Calculated properties

crystal; space group; system; lab value; functional; remark; result
rhombohedral F6 Hf1 Hg1; R-3; -; -; DD-RSH-CAM; -; calculated bandgap energy 9.96 eV
rhombohedral B1 Ga4 P5; R3m; -; -; AM05; -; directionally averaged hole effective mass (harmonic mean) 0.224 mₑ
cubic Hf1 Mg6 O8; Fm-3m; at the lattice parameters of Mg6GeO8; -; HSE06 hybrid DFT; -; calculated bandgap energy 6.79 eV
β-MoGe2; I4/mmm; -2.4% [100] uniaxial strain; -; PET-MAD-S 1.6 (machine-learned potential); -; "strain energy per atom 7.327 meV/atom; σ (uniaxial, tension positive) -6.578 GPa"
tetragonal Pd1 Pt1 Si4; P4/mmm; -; -; DFT (PBEsol); without LO-TO splitting; ω_max(Γ) 382 1/cm
orthorhombic Ni2 V1; Immm; at the lattice parameters of MoNi2; -; HSE06 hybrid DFT; -; "density of states N(E) averaged over approximately E_F ± 0.2 eV 0.691 states/eV per atom; Fermi velocity averaged over the Fermi surface 4.498 10⁵ m/s"
monoclinic ordered Ta0.75Nb0.25Pd2; C2/m; -; -; r2SCAN meta-GGA; -; average volume per atom 15.6 A^3/atom
tetragonal Cu1 Hf1 Zr1; P4/nmm; -; -; MACE-MPA-0 (machine-learned potential); -; bulk modulus B 108 GPa
orthorhombic Ag1 La2 Pt1 Zn4; Amm2; -; -; BLYP; -; density of states N(E) averaged over approximately E_F ± 0.2 eV 0.688 states/eV per atom
trigonal ordered Cd0.75Hg0.25S0.5Te0.5; P3m1; uniaxial ε_[0001] = +2%, ε_⊥ = 0; -; Stillinger-Weber (force field); -; frequency of the lowest Γ-point optical mode (negative values denote imaginary frequencies) 36.15 1/cm
tetragonal Al2 N4 Sn1 Zn1; I-4; -; -; MACE-MPA-0 (machine-learned potential); -; "VRH shear modulus G 85.80 GPa; E_VRH 220.9 GPa; single-crystal elastic constant C11 234.6 GPa; single-crystal elastic constant C12 142.7 GPa; single-crystal elastic constant C13 141.0 GPa; single-crystal elastic constant C33 237.8 GPa"
trigonal Ba1 Bi1 O6 Pt1; P312; -; -; HSE06 hybrid DFT; doubtful: the run may have ended in a false, metastable or unconverged electronic or spin state; frequency of the lowest Γ-point optical mode (negative values denote imaginary frequencies) -402.1 1/cm
SrPb5Te6; C2/m; -; -; PET-OMat-S (machine-learned potential); -; average volume per atom 36.0 A^3/atom
rhombohedral Bi2 Mg1 O6 Zr1; R-3; -; -; MACE-MPA-0 (machine-learned potential); -; frequency of the lowest Γ-point optical mode (negative values denote imaginary frequencies) 81.38 1/cm
cubic Pd3 Ru1 Si8; Pm-3m; -; -; SevenNet-0 (machine-learned potential); without LO-TO splitting; ω_max(Γ) 288 1/cm
orthorhombic Ca1 O2 Zn1; Pnma; -; -; r2SCAN meta-GGA; -; ΔE_f -2.39 eV atom⁻¹
BaCaAg2Te2F2; P4mm; at 3 GPa; -; DD-RSH-CAM; -; calculated bandgap energy 2.83 eV
BaPtPb3; I4mm; -; -; r2SCAN meta-GGA; -; average volume per atom 30.0 A^3/atom
Co4MnFe3; Im-3m; -; -; HSE06 hybrid DFT; -; calculated bandgap energy 0.00 eV
trigonal Fe1 Hf3 Mn2 Sb6; P-31m; -; -; LAK; -; magnetization M 0.98 μB/atom
cubic Cr6 N2 Pd1 Pt1; Fm-3m; -; -; MS-B86bl; -; calculated bandgap energy 0.00 eV
tetragonal Ag2 Cu1 Pd1; I4/mmm; -; -; r2SCAN meta-GGA; -; frequency of the lowest Γ-point optical mode (negative values denote imaginary frequencies) 116.0 1/cm
tetragonal ordered Mg0.5Zn0.5BeS2; P-42m; -; -; DFT (PBEsol); without LO-TO splitting; ω_max(Γ) 559 1/cm
rhombohedral ordered In0.4Al0.6P; R-3m; -; -; MACE-MPA-0 (machine-learned potential); -; "VRH shear modulus G 46.50 GPa; E_VRH 120.6 GPa; single-crystal elastic constant C11 160.8 GPa; single-crystal elastic constant C12 64.94 GPa; single-crystal elastic constant C13 71.54 GPa; single-crystal elastic constant C33 154.0 GPa"
trigonal Br6 K2 Th1; P-31m; -; -; LAK; doubtful: it includes the strain energy of another functional's geometry; ΔE_f -2.18 eV atom⁻¹
In2AsSb; P3m1; -; InAs0.50Sb0.50 (alloy, zinc blende, F-43m): band gap = 0.11 eV (film, 5 K, magneto-infrared transmission); HSE06 hybrid DFT; -; calculated bandgap energy 0.00 eV
PbCuAgGeS3Se; P1; -; -; WC; doubtful; average electron effective mass 0.43 mₑ
hexagonal Au2 Hg1 Sc1 Si2; P-6m2; -; -; PET-OMAD-S (machine-learned potential); without LO-TO splitting; ω_max(Γ) 323 1/cm
ZrCuSiAs-type CeCuOSe; P4/nmm; at the lattice parameters of CeCuOTe; -; MACE-MPA-0 (machine-learned potential); without LO-TO splitting; ω_max(Γ) 337 1/cm
alpha-SnS; -; (100) plane strained biaxially by -1%; -; r2SCAN meta-GGA; -; "strain energy per atom 1.241 meV/atom; average in-plane stress (σ_xx + σ_yy)/2 (tensile > 0) -0.790 GPa"
rhombohedral F6 Fe1 V1; R-3; (0001) plane strained biaxially by +1%; -; MS-PBEl; -; "density of states N(E) averaged over approximately E_F ± 0.2 eV 0.619 states/eV per atom; DOS spin polarization near E_F -100 %; maximum local spin moment 4.074 μB"
monoclinic As1 Cd1 Pb1 Sb1; Cc; -; -; DFT (PBEsol); -; ΔE_f 0.10 eV atom⁻¹